Calculated properties

r²SCAN predicts that TiPdGe in F-43m has a volume of 17.3 Å3/atom. Experimentally, TiPdGe (P-62m) has a volume of 15.52 Å³/atom (293 K, diffraction).
r²SCAN predicts that CoMn2Ge2 in No. 62 has a volume of 14.3 Å3/atom.